{"compound": "Ba2CaSn3O9", "space_group": "P-3m1", "system": "on the lattice of Ba2CaTi3O9", "method": "PBEsol", "theoretical band gap [eV]": 2.74}
{"compound": "LiGaS2", "space_group": "P-3m1", "system": "+3% biaxial strain in the (0001) plane", "method": "GW (G0W0@PBE)", "theoretical band gap [eV]": 2.58, "lab value": "LiGaS2 (Pna21): optical gap = 4.02 eV (at 80 K, from a Tauc plot of absorption, on a single crystal)"}
{"compound": "PbCaHf2O6", "space_group": "P4/mmm", "system": "at 6 GPa", "method": "RPBE", "theoretical band gap [eV]": 3.44}
{"compound": "Cu₃PtSn₄", "space_group": "P2/m, #10", "system": "-1% equibiaxial strain in (010)", "method": "vdW-DF-cx", "theoretical band gap [eV]": 0.00}
{"compound": "ScAl2B3N6", "space_group": "P-6m2", "method": "r2SCAN", "theoretical band gap [eV]": 0.00}
{"compound": "C₂SiSn", "space_group": "P3m1, #156", "system": "-2.25% equibiaxial strain in (0001)", "method": "PBEsol0", "theoretical band gap [eV]": 2.99}
{"compound": "WMoO6", "space_group": "P21/m", "system": "+1% biaxial strain in the (001) plane", "method": "PBE", "theoretical band gap [eV]": 0.17}
{"compound": "Al2GeSiO7", "space_group": "Cm", "system": "-2.25% biaxial strain in the (001) plane", "method": "HSE06@PBE", "theoretical band gap [eV]": 5.62}
{"compound": "RbNiCl3", "space_group": "P63/mmc", "system": "-2.25% biaxial strain in the (0001) plane", "method": "r2SCAN", "theoretical band gap [eV]": 2.17}
{"compound": "SiGe", "space_group": "P-6m2", "system": "+1.6% biaxial strain in the (0001) plane, other dimensions held", "method": "LDA", "theoretical band gap [eV]": 0.17, "lab value": "Si0.5Ge0.5 (alloy, amorphous): optical gap = 1.45 eV (film, hydrogenated a-Si,Ge:H, about 50 at.% Ge, glow discharge, Tauc plot)"}
{"compound": "Rb2SnAs2", "space_group": "Ibam", "system": "on the lattice of Cs2SnAs2", "method": "HSE06@PBE", "theoretical band gap [eV]": 1.17}
{"compound": "InN₂Sc", "space_group": "Pmn2₁, #31", "system": "uniaxial strain ε = +1.6% along [001]", "method": "LDA", "theoretical band gap [eV]": 1.45}